At the BEEF-vdW level, TlSe-type In0.5Ga0.5Se (+0.8% axial strain in the [110] direction) shows a volume of 27.9 Å³/atom.
At the HSE12s level, CdMnTi2C (I4/mmm) (fixed Sc2MnCdC cell) shows a DOS near EF (about ±0.4 eV) of 0.404 states/eV per atom, a spin polarization near the Fermi level of 14.92 % and a maximum site-projected spin moment of 3.853 Bohr magnetons.
At the PET-MAD-S 1.6 (machine-learned potential) level, Ru3YSi2 (P6/mmm) (biaxially strained by +1% in the (10-10) plane) shows a volume of 16.0 Å³/atom.
According to r2SCAN meta-GGA, Al3TaTi2 (Cmmm) (-3.6% axial strain in the [100] direction) has an a of 3.844 Å, a lattice parameter b of 12.14 Å, a unit cell dimension c of 4.122 Å, a density ρ of 6.176 g cm⁻³, an average nearest-neighbor distance of 2.785 Å and a minimum first-shell distance around Ta of 2.786 Å.
At the rev-vdW-DF2 level, alpha-molybdenum trioxide (Pnma) shows an electron effective mass m* of 0.93 m_0.
At the HSE06 hybrid DFT level, GeAs4S7 (P-3m1) shows a calculated Eg (direct) of 0.947 eV.
At the v2-sregTM level, ReNbS4 (R3m) shows a DOS near EF (about ±0.2 eV) of 0.645 states/eV per atom.
At the r2SCAN50 level, In4ZnP4Se (R3m) (remark: doubtful: the k-mesh, or the interpolation on it, may be too coarse) shows a calculated Eg (direct) of 3.627 eV.
At the OFR2 level, ordered Sn0.75Si0.25 (Imm2) shows a volume of 30.4 Å³/atom.
At the PET-MAD-S 1.6 (machine-learned potential) level, SnZrS2Se2 (Cm) (ε_biax = +3% in the (010) plane, all other strains zero) shows a strain-induced change in total energy of 13.21 meV per atom and a half-trace of the in-plane stress tensor (compression negative) of 2.600 GPa.
According to r2SCAN meta-GGA, TiSc2CaP4 (P2/m) has a density ρ of 3.287 g cm⁻³, an average nearest-neighbor distance of 2.626 Å, an a of 6.496 Å, a lattice parameter b of 3.762 Å, a unit cell dimension c of 6.593 Å and a lattice angle β of the conventional cell of 108.9 deg.
According to PET-OMat-S (machine-learned potential), Sn2Fe5Si (Cmmm) (-1.5% axial strain in the [010] direction) (remark: not the ground state) has a volume of 13.3 Å³/atom.
According to DSH, ScSF (Pmmn) has a calculated Eg of 3.55 eV.
According to r2SCAN meta-GGA, InRu4Zr5 (P4/mmm) (+2.4% axial strain in the [100] direction) has a unit cell dimension c of 17.18 Å, a density ρ of 8.768 g cm⁻³, an average nearest-neighbor distance of 2.856 Å, a minimum first-shell distance around Zr of 2.821 Å, a longest Zr–neighbour distance in the first coordination sphere of 3.321 Å and a mean strain normal to the load axis of -0.706 %.
Experiment gives unstrained GaCo2Fe (Fm-3m) a volume of 11.80 Å³/atom (diffraction). At the mBEEF level, GaCo2Fe (Fm-3m) (biaxially strained by -1.6% in the (001) plane) shows a volume of 11.2 Å³/atom.
According to r2SCAN meta-GGA, FeRuP4 (P2/m) has a formation energy per atom of -0.54 eV/atom.